First-principles data

| Compound | Symmetry | Case | Method | Remark | Result | experimental value |
|---|---|---|---|---|---|---|
| cubic aluminum phosphide | F-43m | with the lattice vectors of AlAs | optB86b-vdW | - | bulk modulus 49 GPa | unstrained AlP (F-43m): bulk modulus 95 GPa |
| rhombohedral YAgOSe | R3m | - | SevenNet-0 (machine-learned potential) | - | bulk modulus 70 GPa | - |
| rhombohedral InAlO3 | R32 | - | r²SCAN | - | elastic constant C33 318.0 GPa; elastic constant C44 88.49 GPa; Poisson's ratio (Hill average) 0.303; longitudinal speed of sound in a polycrystal 7.554 km/s; transverse speed of sound in a polycrystal 4.018 km/s; elastic Debye temperature 609.6 K | - |
| CsCl-type FeCo | - | - | MACE-MPA-0 (machine-learned potential) | - | bulk modulus 212 GPa | bulk modulus 188 GPa (300 K) |
| Sn3MgO4 | P4mm | - | PBE+D3(BJ) | - | volume 17.2 Å³ per atom | - |
| trigonal ScGa2Al3N6 | P3m1 | - | RPBE | - | hole mass (harmonic mean over directions) 0.718 m_e | - |
| Na2WO4 | Cmcm | - | PBE | - | hole mass (harmonic mean over directions) 4.140 m_e | - |
| rhombohedral Ti5CN4 | R-3m | under biaxial strain of +2% in the (0001) plane | PBEsol | - | volume 9.7 Å³ per atom | - |
| orthorhombic Al4PAs2Sb | Pmm2 | - | PET-OMat-S (machine-learned potential) | - | volume 24.4 Å³ per atom | - |
| Eu2Mn12P7 | P-6 | - | PBE+U | - | lattice constant a 9.387 Å; lattice constant c 3.626 Å | - |
| YC2 | P6/mmm | - | r²SCAN | - | density of states within about 0.2 eV of the Fermi level 0.420 states/eV per atom | - |
| monoclinic FeZnSSe | Cm | under biaxial strain of +1.6% in the (001) plane | PBE | - | volume 21.5 Å³ per atom | - |
| cubic Al3GaP4 | P-43m | - | PET-MAD-S 1.6 (machine-learned potential) | - | volume 20.5 Å³ per atom | - |
| TaTi2C2Si | P-6m2 | -0.8% uniaxial strain along [11-20] | LAK | - | calculated band gap 0.00 eV | - |
| orthorhombic TaRe | Cmmm | +0.5% strain applied along the [010] axis | LDA | - | density of states within about 0.2 eV of the Fermi level 0.523 states/eV per atom; mean Fermi velocity 7.113 10⁵ m/s; energy relative to the unstrained cell 0.440 meV/atom; uniaxial stress, positive in tension 1.679 GPa | - |
| monoclinic Bi5Sb3S12 | Pm | - | r²SCAN | - | mean electron mass 0.39 electron masses | - |
| orthorhombic NbRh | Pmma | +2% axial strain along [010] at fixed cross-section | r²SCAN | - | density of states within about 0.2 eV of the Fermi level 1.010 states/eV per atom; mean Fermi velocity 3.982 10⁵ m/s; energy relative to the unstrained cell 7.015 meV/atom; uniaxial stress, positive in tension 7.237 GPa | - |
| monoclinic RuCo4Si10 | C2/m | -1.5% strain applied along the [010] axis | PBE | - | longest distance from Co to its first shell of neighbours 2.388 Å; mean transverse strain 0.570 % | - |
| trigonal WMo3Se2Te6 | P3m1 | under biaxial strain of +1.2% in the (0001) plane | r2SCAN+rVV10 | - | calculated band gap 0.27 eV | - |
| orthorhombic TiNbN2 | Pmm2 | - | rSCAN | - | volume 10.3 Å³ per atom | - |
| tetragonal HfTiC2 | P4/mmm | - | PBE | - | volume 11.5 Å³ per atom | - |
| orthorhombic HfZrTi2O8 | C222 | +1.6% axial strain along [001] at fixed cross-section | PBEsol | doubtful | hole mass (harmonic mean over directions) 2.541 m_e | - |
| orthorhombic Y2Fe3Ge5 | Ibam | - | PBE | - | largest spin moment on one atom 1.890 μB | - |
| InCrO3 | Pnma | - | PBE | not the ground state | largest spin moment on one atom 2.785 μB | ordered moment 2.5 μB (for Cr, 1.5 K, neutron powder diffraction) |